DFT results

r2SCAN+rVV10 gives 4H-tin(IV) selenide (space group P63mc, hexagonal) a cell volume per atom of 26.3 Å³ per atom. In experiments on SnSe2 (P-3m1), the volume is 25.73 Å³/atom (diffraction).

r2SCAN predicts that GaPSeS3 (space group P1) (remark: signs depend on the cell's orientation) has a piezoelectric stress coefficient e31 of -0.08 C m⁻², a piezoelectric stress coefficient e32 of 0.11 C m⁻², a piezoelectric stress coefficient e33 of 0.04 C m⁻², a piezoelectric stress coefficient e34 of 0.03 C m⁻², a piezoelectric stress coefficient e35 of 0.03 C m⁻² and a piezoelectric stress coefficient e36 of -0.11 C m⁻².